Computed values

Q: What does GFN1-xTB (tight binding) give for NbMoS2Se2 (space group P3m1) (remark: doubtful: it relaxed to a cell whose proportions differ from the given one's by over 8%)?
A: The DOS near E_F (about ±0.4 eV) is 0.612 states/eV per atom.

Q: What does r²SCAN+D3(BJ) give for gray selenium (biaxial ε_∥ = +1%, (0001) plane) (remark: doubtful)?
A: The lattice parameter along the a axis is 4.360 angstrom.
Experimentally, unstrained Se (hexagonal, P3121) has a = 4.35, c = 4.95 Å (X-ray diffraction).

Q: What does r2SCAN give for tetragonal La2BiAlO6 (space group P4/mmm, #123)?
A: The cell volume per atom is 14.1 A^3/atom.

Task: estimate the vdW-DF-cx result for tetragonal titanium aluminide (space group P4/nmm, #129) (uniaxially strained by -0.5% along [100]).
Answer: cell volume per atom 16.3 A^3/atom

Q: What does GFN1-xTB (tight binding) give for monoclinic ordered In0.25Al0.75P (space group Pm, #6) (P = 0.5 GPa)?
A: The cell volume per atom is 22.5 A^3/atom.

Task: estimate the PBE result for PbF2 (space group Fm-3m) (+1.5% shear strain between [110] and [001]).
Answer: lowest Γ-point phonon frequency excluding acoustic modes (imaginary reported as negative) 90.41 1/cm, ε_∞ (isotropic average) 3.291 and long-wavelength refractive index n_∞ averaged over polarisation directions 1.814
Measurements on unstrained PbF2 (fluorite, Fm-3m) find an electronic permittivity of 2.9 (approximate value) and a refractive index of 1.755 (single crystal, at 700 nm).

Task: estimate the PET-OMat-S (machine-learned potential) result for zinc-blende gallium antimonide (uniaxially strained by -0.8% along [001]).
Answer: strain energy 0.297 meV per atom and stress along the uniaxial loading direction (positive for tension) -0.407 GPa

Q: What does LDA give for hexagonal W2MoReS8 (space group P-6m2, #187)?
A: The DOS near E_F (about ±0.4 eV) is 0.304 states/eV per atom.

Task: estimate the PET-OMat-S (machine-learned potential) result for orthorhombic MnVO4 (space group Cmmm, #65).
Answer: lowest Γ-point phonon frequency excluding acoustic modes (imaginary reported as negative) 106.3 1/cm

Q: What does WC give for tetragonal CoPtNi6 (space group P4/mmm, #123) (remark: doubtful: it includes the strain energy of another functional's geometry)?
A: The ΔE_f is -0.02 eV atom⁻¹.

Task: estimate the PBE result for orthorhombic ordered MgHf0.5Zr0.5O3 (space group Amm2, #38) (P = 12 GPa).
Answer: computed bandgap 1.85 eV

Task: estimate the HSE06@PBE result for CdI2-type magnesium iodide (+2.25% shear, axes [1-100] and [11-20]).
Answer: computed bandgap 4.35 eV

Q: What does PBE+D3(BJ) give for trigonal WSnS4 (space group P-3m1, #164) (fixed WReS4 cell)?
A: The mean distance to the closest neighbouring atom is 2.458 angstrom and the mean bond length between the Sn site and its 6 nearest neighbours is 2.513 angstrom.

Q: What does PBEsol give for trigonal Al3Pt2 (space group P-3m1, #164)?
A: The DOS near E_F (about ±0.2 eV) is 0.177 states/eV per atom.

Q: What does r2SCAN give for cubic NaBaHfBiO6 (space group F-43m, #216)?
A: The computed lowest direct bandgap is 2.080 eV.

Q: What does r2SCAN give for TiTaGe2Si2 (space group F222) (-2.25% uniaxial strain along [100])?
A: The cell volume per atom is 14.9 A^3/atom.

Task: estimate the PBEsol result for rhombohedral ThB2C (space group R-3m, #166).
Answer: cell volume per atom 12.1 A^3/atom

Q: What does PBEsol give for orthorhombic HfGe3O8 (space group Cmmm, #65)?
A: The cell volume per atom is 10.2 A^3/atom.

Q: What does PBEsol give for orthorhombic tantalum pentoxide (space group Pmmn, #59) (uniaxially strained by -0.75% along [001])?
A: The effective mass of electrons is 0.40 m_e.

Task: estimate the PBE result for MnRuP (space group Pnma).
Answer: cell volume per atom 13.3 A^3/atom

Task: estimate the Tersoff (force field) result for Ge3Si (space group R3m) (-1.5% biaxial strain in the (0001) plane).
Answer: strain energy 6.112 meV per atom and average of the two in-plane principal stresses (tension taken as positive) -3.037 GPa

Q: What does GFN1-xTB (tight binding) give for bcc niobium (biaxial ε_∥ = +1.5%, (001) plane)?
A: The strain energy is 3.834 meV per atom and the average of the two in-plane principal stresses (tension taken as positive) is 1.971 GPa.

Task: estimate the PBE+U result for orthorhombic RbPtNiF5 (space group Imma, #74).
Answer: magnetic moment 0.00 μB/atom

Task: estimate the PBEsol result for orthorhombic MnFeCoNi (space group Pmm2, #25) (biaxial ε_∥ = +1.6%, (001) plane).
Answer: computed bandgap 0.00 eV

Q: What does PBEsol give for MnFe2Pd4Pt5 (space group Pmm2) (+2% uniaxial strain along [010])?
A: The magnetic moment is 1.08 μB/atom.

Q: What does r2SCAN give for Cd2ZnSe3 (space group I-4m2) (+3% biaxial strain in the (001) plane)?
A: The effective mass of electrons is 0.10 m_e.

Q: What does HSE06@PBE give for a free-standing 2D crystal of antimony trisulfide?
A: The EA is 5.00 eV.

Task: estimate the r2SCAN result for orthorhombic Co2Cu2Al (space group Imm2, #44).
Answer: magnetic moment 0.61 μB/atom

Task: estimate the PBE0 result for CuTaS3 (space group Pnma) (+2.4% biaxial strain in the (001) plane, other dimensions held).
Answer: computed bandgap 1.98 eV
Experiment gives CuTaS3 (Pnma) an optical gap of 1.0 eV (roughly, at an unstated temperature, by diffuse reflectance, on a powder).

Q: What does PBE0@PBE give for monoclinic InGa3Al2As6 (space group Cm, #8)?
A: The computed lowest direct bandgap is 1.486 eV.

Task: estimate the LDA result for WRe3STe7 (space group Pm).
Answer: DOS near E_F (about ±0.4 eV) 0.435 states/eV per atom

Task: estimate the PET-OMAD-S (machine-learned potential) result for stannite copper zinc germanium selenide (biaxial ε_∥ = -1.5%, (001) plane).
Answer: strain energy 2.369 meV per atom and average of the two in-plane principal stresses (tension taken as positive) -1.188 GPa